DFT results

tetragonal Zr₃Sb₄ in I4/mmm, No. 139; DFT (r2SCAN); cell length a 3.855 Å; lattice parameter c 22.42 Å; volumetric mass density 7.580 g cm⁻³; average distance from each atom to its closest neighbor 2.967 Å
trigonal ordered Hf₀.₇₅Ti₀.₂₅Se₁.₂₅Te₀.₇₅ in P3m1, No. 156, +2.4% uniaxial deformation along [1-100]; r²SCAN+D3(BJ); cell length a 3.831 Å; lattice parameter c 25.49 Å; volumetric mass density 7.075 g cm⁻³; average distance from each atom to its closest neighbor 2.706 Å; shortest Te–neighbor distance in the first coordination shell 2.809 Å; maximum first-shell Te–neighbour separation r_max 2.861 Å
tetragonal LuBiAl₂O₆ in P4/mmm, No. 123; DFT (r2SCAN); cell length a 5.246 Å; lattice parameter c 3.702 Å; volumetric mass density 8.701 g cm⁻³; average distance from each atom to its closest neighbor 2.004 Å
tetragonal Ag₆CdGa in P4/mmm, No. 123; DFT (r2SCAN) (remark: doubtful: the k-mesh, or the interpolation on it, may be too coarse); cell length a 4.153 Å; lattice parameter c 8.080 Å
cubic Cs₂KGaF₆ in Fm-3m, No. 225; DFT (r2SCAN) (remark: doubtful); cell length a 8.979 Å
monoclinic C₆H₆N₂O₅ in P2₁/c, No. 14, at p = 2 GPa; HSE06+D3; cell length a 6.272 Å; unit-cell parameter b 7.963 Å; lattice parameter c 14.91 Å; volumetric mass density 1.798 g cm⁻³; average distance from each atom to its closest neighbor 1.133 Å; shortest N–neighbor distance in the first coordination shell 1.043 Å
TiMoN in I41md, +2% uniaxial strain along [110]; DFT (r2SCAN); cell length a 4.261 Å; lattice parameter c 7.992 Å; volumetric mass density 7.227 g cm⁻³; average distance from each atom to its closest neighbor 2.064 Å; shortest Ti–neighbor distance in the first coordination shell 2.054 Å; maximum first-shell Ti–neighbour separation r_max 2.131 Å
Mn2Pd3Ni in C2/m, -1.6% uniaxial strain along [010]; DFT (r2SCAN); cell length a 8.303 Å; unit-cell parameter b 3.932 Å; lattice parameter c 5.364 Å; volumetric mass density 9.517 g cm⁻³; average distance from each atom to its closest neighbor 2.646 Å; shortest Mn–neighbor distance in the first coordination shell 2.641 Å
tetragonal distrontium stannate in P4₂/ncm, No. 138; hybrid DFT (HSE06); cell length a 5.783 Å; lattice parameter c 12.47 Å; volumetric mass density 5.701 g cm⁻³; average distance from each atom to its closest neighbor 2.156 Å; shortest Sn–neighbor distance in the first coordination shell 2.045 Å; maximum first-shell Sn–neighbour separation r_max 2.071 Å
trigonal PdPt₂NiGe₂ in P3m1, No. 156, at p = 3 GPa; DFT (r2SCAN); cell length a 3.995 Å; lattice parameter c 6.428 Å; volumetric mass density 13.10 g cm⁻³; average distance from each atom to its closest neighbor 2.441 Å; shortest Ni–neighbor distance in the first coordination shell 2.372 Å; maximum first-shell Ni–neighbour separation r_max 2.754 Å
triclinic ordered AgZnAl₀.₅Ga₀.₅Se₃ in P1, No. 1, -4.5% uniaxial deformation along [010]; hybrid DFT (HSE06); cell length a 7.149 Å; unit-cell parameter b 6.780 Å; lattice parameter c 7.270 Å; volumetric mass density 5.288 g cm⁻³; average distance from each atom to its closest neighbor 2.428 Å; shortest Ag–neighbor distance in the first coordination shell 2.631 Å
HFeOSe in Pm, -1% biaxial strain in the (010) plane; DFT (r2SCAN); cell length a 5.853 Å; unit-cell parameter b 3.129 Å; lattice parameter c 6.009 Å; volumetric mass density 4.609 g cm⁻³; average distance from each atom to its closest neighbor 1.619 Å; shortest Fe–neighbor distance in the first coordination shell 1.813 Å
rhombohedral Na₄BiCo₃O₈ in R-3m, No. 166; PBE+U; cell length a 6.306 Å; lattice parameter c 16.30 Å
triclinic Sr₄PSbICl in P-1, No. 2, P2/m ordered phase; DFT (r2SCAN); cell length a 4.649 Å; unit-cell parameter b 8.104 Å; lattice parameter c 8.106 Å; volumetric mass density 3.860 g cm⁻³; average distance from each atom to its closest neighbor 3.175 Å
monoclinic BaGe₃Te₄ in Pm, No. 6, (100) plane strained biaxially by -0.75%; DFT (r2SCAN); cell length a 4.741 Å; unit-cell parameter b 4.285 Å; lattice parameter c 12.85 Å; volumetric mass density 5.529 g cm⁻³; average distance from each atom to its closest neighbor 2.816 Å; shortest Ba–neighbor distance in the first coordination shell 3.402 Å
monoclinic C₄H₆N₆O₃ in C2/c, No. 15; HSE06+D3; cell length a 12.76 Å; unit-cell parameter b 8.729 Å; lattice parameter c 7.103 Å; volumetric mass density 1.683 g cm⁻³; average distance from each atom to its closest neighbor 1.144 Å; conventional unit-cell parameter β 111.8 degrees [experiment: a = 12.844, b = 8.919, c = 6.988 Å (100 K, X-ray diffraction, on the paper's own axes)]